Computed values

Within hybrid DFT (HSE06), O8PbSn3 (Cmmm) is found to have a calculated minimum vertical gap between the valence and conduction bands of 1.83 eV and a calculated SOC-corrected band gap of 1.86 eV.
Within DFT (r2SCAN), a Ba2In2Pd3PtTl2(102) slab (Pm) is found to have a surface energy σ of 0.75 J m⁻².
Within DFT (r2SCAN), Na3O7Si2Tm (P6_3) is found to have a volumetric mass density of 3.92 g/cm3 and a ΔE vs. competing phases of 8 meV atom⁻¹.
SeTa2 (P4/nmm) was studied in rev-vdW-DF2, where its calculated energy band gap equals 0.00 eV. Measurements on SeTa2 (P4/nmm) find a band gap of 0 eV (a metal, no gap).
LiNbO3-type LiO3Ta was studied in an optimally tuned hybrid with spin-orbit coupling, where its calculated energy band gap equals 5.94 eV. In experiments on it, the band gap is 4.7 eV.
Within DFT (r2SCAN), ordered Mg0.5Zn0.5SiN2 (Pc) is found to have a volumetric mass density of 4.02 g/cm3, a ΔE vs. competing phases of -3 meV atom⁻¹ and a cohesive energy of 5.13 eV atom⁻¹.
Within r2SCAN+rVV10, BaBiHf (I4/mmm) is found to have a B_0 of 23 GPa.
a Cd3SeTe2(010) slab (Cc) (atoms: as cut, against: InP) was studied in r2SCAN+rVV10, where its ionization potential (semilocal DFT) equals 5.15 eV, its semilocal EA equals 4.11 eV, its electron injection barrier from InP (non-hybrid DFT) equals 0.21 eV, its hole barrier height Φ_h from InP (semilocal DFT) equals -0.23 eV and its limiting barrier height for carriers from InP without a hybrid functional equals -0.23 eV.
Within r2SCAN+rVV10, CuLaTe2 (Pnma) is found to have a V/N of 28.0 Å³ per atom.
Ni3Pt13 (Amm2) was studied in DFT (r2SCAN), where its largest atom-resolved magnetic moment equals 1.16 Bohr magnetons, its μ_0M equals 0.34 T, its absolute DOS spin polarization at E_F equals 41 % and its energetic preference for ferromagnetism over the lowest-lying alternative ordering equals 7 meV per magnetic atom.
SbSe4Tl3 (I-43m) was studied in r2SCAN+rVV10, where its calculated minimum vertical gap between the valence and conduction bands equals 0.91 eV.
CdAsSe2Br (C2/m) was studied in r2SCAN+rVV10, where its modulus of rigidity equals 14 GPa and its elastic modulus (E) equals 37 GPa.
an ordered BaHf0.5Zr0.5N2(001) slab (Pmma) was studied in RPBE (remark: on (001), C next to Ba, H to N), where its DFT-RPBE energy of side-by-side CH4 dissociation products equals 0.24 eV.
KInGe4Se6S4 (C2221) was studied in r2SCAN+rVV10, where its volumetric mass density equals 3.72 g/cm3, its ΔE vs. competing phases equals 8 meV atom⁻¹ and its cohesive energy equals 3.54 eV atom⁻¹.
Co4(HPO2Cl)(H2PO2)3Cl4·4H2O (P1) was studied in r2SCAN+U+rVV10, where its volumetric mass density equals 2.55 g/cm3 and its ΔE vs. competing phases equals 38 meV atom⁻¹.
Ba4Mg3AsO (I4/mcm) was studied in r2SCAN+rVV10, where its modulus of rigidity equals 10 GPa and its elastic modulus (E) equals 27 GPa.
Within DFT (r2SCAN), an Au15Pd2Sr2(02-21) slab (R-3m) is found to have a surface energy σ of 0.97 J m⁻².
Within DFT (r2SCAN), an Al12Ti(1131) slab (Cmmm) (remark: on (1 13 1), next to Al and Ti) is found to have a dissociative adsorption barrier of gas-phase N2 (r2SCAN) of 0.58 eV.
Zn3SeS2 (Imm2) was studied in DFT (r2SCAN), where its B_0 equals 74 GPa.
Within DFT (r2SCAN), AsGeZr (P4/nmm) is found to have a modulus of rigidity of 66 GPa and an elastic modulus (E) of 166 GPa.
Br3Li9N2 (R-3c) was studied in DFT (r2SCAN), where its calculated minimum vertical gap between the valence and conduction bands equals 0.59 eV.
Within DFT (r2SCAN), Hf4N8ScTi2 (C2/m) is found to have a V/N of 11.5 Å³ per atom.
a CsGa2Pt(0001) slab (R-3m) was studied in DFT (r2SCAN), where its E_vac − E_F equals 1.57 eV.
Within r2SCAN+rVV10, Ni8In3GaTaTe8 (P63/mmc) is found to have a formation enthalpy of -0.25 eV atom⁻¹.